* Mg5PdIn (P4/mmm, tetragonal): r2SCAN average volume per atom 21 Å^3/atom
* CaLaRu2Sn2 (P4mm, tetragonal): HSE06 average volume per atom 24 Å^3/atom
* La6BiSe12 (R-3, rhombohedral): HSE06 average volume per atom 31 Å^3/atom
* Zr2PdAl3 (R-3m): AM05 average volume per atom 17 Å^3/atom
* NbAuAl2 (P4/mmm): HSE06 average volume per atom 16 Å^3/atom
* CrIr2 (C2/m, monoclinic): PBEsol average volume per atom 13 Å^3/atom
* TaWN2 (Cmc2_1, orthorhombic): PBEsol average volume per atom 10 Å^3/atom
* SrLa2S2F4 (I4/mmm, tetragonal), -0.5% biaxial strain in the (001) plane: r2SCAN average volume per atom 18 Å^3/atom
* Ag3PdCu2Sn2 (Amm2, orthorhombic): HSE06 average volume per atom 17 Å^3/atom
* HfPd2Cu (I4/mmm, tetragonal): HISS+SOC average volume per atom 15 Å^3/atom
* YGe3 (Cmcm, orthorhombic), -2% uniaxial strain along [010]: HSE06 average volume per atom 20 Å^3/atom
* ZrMoS2Te2 (P-6m2): rVV10 average volume per atom 24 Å^3/atom
* Be3ZnSeTe3 (R3m): TM average volume per atom 22 Å^3/atom
* CsCl-type CsI (Pm-3m), at 1 GPa: LDA average volume per atom 41 Å^3/atom [measured: CsI (Pm-3m) at ambient pressure: volume 47.62 Å³/atom (diffraction)]
* IrGa2 (Immm, orthorhombic): HSE06 average volume per atom 14 Å^3/atom [measured: IrGa2 (Cmcm): volume 15.32 Å³/atom (diffraction)]
* Al4NP3 (Amm2): GFN1-xTB (tight binding) average volume per atom 19 Å^3/atom
* Mg2AuIn (P4/mmm): optB88-vdW average volume per atom 20 Å^3/atom
* ordered Sn0.25Ge0.75O (Pm, monoclinic): r2SCAN+rVV10 average volume per atom 16 Å^3/atom
* Mg2SiSe4 (Fd-3m, cubic): OFR2 average volume per atom 22 Å^3/atom
* ScAlN2 (R3m), at 8 GPa: PET-OMat-S (machine-learned potential) average volume per atom 12 Å^3/atom
* InSbO3 (R3m, rhombohedral), at 3 GPa: AM05 average volume per atom 15 Å^3/atom
* ordered K2PbSTe0.5Se0.5 (Pm, monoclinic): PET-OMAD-S (machine-learned potential) average volume per atom 37 Å^3/atom
* VMoSe2Te2 (P-6m2, hexagonal): rVV10 average volume per atom 24 Å^3/atom
* LaNi2Ge (R-3m): r2SCAN average volume per atom 18 Å^3/atom